Calculated properties

| Compound | Symmetry | Functional | Volume per atom [A^3/atom] | experiment |
|---|---|---|---|---|
| Y3Ga5O12 | Ia-3d | DFT-r2SCAN | 11.6 | volume = 11.55 Å³/atom (diffraction) |
| CsLiH2 | Pmna, No. 53 | DFT-r2SCAN | 31.5 | - |
| ZrBeSi | P6_3/mmc, No. 194 | r2SCAN+rVV10 | 14.4 | - |
| MgPtAu | Cmmm, No. 65 | DFT-r2SCAN | 16.2 | - |